Computed values

B₂CoMn (space group No. 31), uniaxially strained by -0.8% along [100] by PBE -> lattice parameter a 2.997 Å, b-axis lattice constant 5.329 Å, length of lattice vector c 4.018 Å, theoretical density 7.013 g/cc, mean NN distance 1.965 Å, d_min(Mn–first shell) 2.137 Å
Ge₃Si₂Sn (space group No. 9), -1.5% (001) biaxial strain by r2SCAN -> lattice parameter a 6.902 Å, b-axis lattice constant 11.98 Å, length of lattice vector c 7.022 Å, theoretical density 4.750 g/cc, mean NN distance 2.411 Å, d_min(Sn–first shell) 2.596 Å
C₆Si₅Sn (space group No. 146), uniaxially strained by -0.75% along [11̄00] by PBE -> lattice parameter a 5.475 Å, length of lattice vector c 15.65 Å, theoretical density 4.042 g/cc, mean NN distance 1.913 Å, d_min(Si–first shell) 1.868 Å, longest Si bond length in the first coordination shell 1.980 Å
platinum(IV) sulfide (space group No. 186) by PBE+D3(BJ) -> lattice parameter a 3.552 Å, length of lattice vector c 10.16 Å, theoretical density 7.750 g/cc, mean NN distance 2.388 Å, shortest Pt nearest-neighbor distance 2.387 Å [measured: PtS2 (hexagonal, P-3m1): density 7.66 g/cm³ (powder)]
Ti5Fe3NiSb4 (space group R3m) by PBE -> lattice parameter a 4.268 Å, length of lattice vector c 41.53 Å
Ba₃FeLaO₆ (space group No. 167) by PBE+U -> lattice parameter a 10.44 Å, length of lattice vector c 12.07 Å
Al₂GaNP₂ (space group No. 156), at 3 GPa by PBE -> lattice parameter a 3.641 Å, length of lattice vector c 8.945 Å, theoretical density 3.228 g/cc, mean NN distance 2.135 Å, d_min(Ga–first shell) 2.175 Å, longest Ga bond length in the first coordination shell 2.337 Å
ordered Hf₀.₁₂₅Ti₀.₈₇₅Si (space group No. 6), -3% (001) biaxial strain by PBEsol -> lattice parameter a 4.856 Å, b-axis lattice constant 7.063 Å, length of lattice vector c 6.714 Å, theoretical density 5.324 g/cc, mean NN distance 2.432 Å, d_min(Ti–first shell) 2.490 Å
Ba₂CuTe₃ (space group No. 174) by r2SCAN -> lattice parameter a 8.060 Å, length of lattice vector c 5.183 Å, theoretical density 4.106 g/cc, mean NN distance 2.803 Å
orthorhombic barium titanium oxide by PBEsol -> lattice parameter a 3.954 Å, b-axis lattice constant 5.655 Å, length of lattice vector c 5.673 Å, theoretical density 6.106 g/cc, mean NN distance 2.072 Å, d_min(Ba–first shell) 2.753 Å [measured: a = 3.983, b = 5.675, c = 5.692 Å (neutron diffraction, on the paper's own axes); BaTiO3 (phase not stated): density 6.02 g/cm³ (with 0.45 wt% Fe2O3)]
rock-salt YSb (space group Fm-3m), at 6 GPa by PBEsol -> lattice parameter a 5.959 Å, theoretical density 6.611 g/cc, mean NN distance 2.980 Å, d_min(Y–first shell) 2.980 Å, longest Y bond length in the first coordination shell 2.980 Å, relative volume change -7.584 % [measured: YSb (Fm-3m) at ambient pressure: a = 6.165 Å (single crystal, 293 K, single-crystal X-ray diffraction); YSb (cubic, Fm-3m) at ambient pressure: density 5.97 g/cm³]
tetrataenite (FeNi), +2% (001) biaxial strain by PBEsol -> lattice parameter a 2.523 Å, length of lattice vector c 3.455 Å, theoretical density 8.649 g/cc, mean NN distance 2.483 Å, d_min(Fe–first shell) 2.483 Å, longest Fe bond length in the first coordination shell 2.523 Å [measured: unstrained FeNi (tetrataenite, P4/mmm): a = 2.533, c = 3.582 Å (X-ray diffraction), density 8.28 g/cm³]
In₂Mg₅ (space group No. 12), +2% (100) biaxial strain by PBEsol -> lattice parameter a 15.60 Å, b-axis lattice constant 6.275 Å, length of lattice vector c 7.492 Å, theoretical density 3.600 g/cc, mean NN distance 2.971 Å, d_min(Mg–first shell) 2.953 Å
Al₃IrRh₂ (space group No. 65) by PBE -> lattice parameter a 4.254 Å, b-axis lattice constant 12.76 Å, length of lattice vector c 3.004 Å, theoretical density 9.759 g/cc, mean NN distance 2.597 Å
TaNbP2 (space group Imm2) by r2SCAN -> lattice parameter a 3.326 Å, b-axis lattice constant 3.331 Å, length of lattice vector c 34.32 Å, theoretical density 8.798 g/cc, mean NN distance 2.532 Å, d_min(Nb–first shell) 2.535 Å
ordered Si₀.₅Ge₀.₅O₂ (space group No. 65) by LDA -> lattice parameter a 6.014 Å, b-axis lattice constant 6.074 Å, length of lattice vector c 2.773 Å, theoretical density 5.401 g/cc, mean NN distance 1.797 Å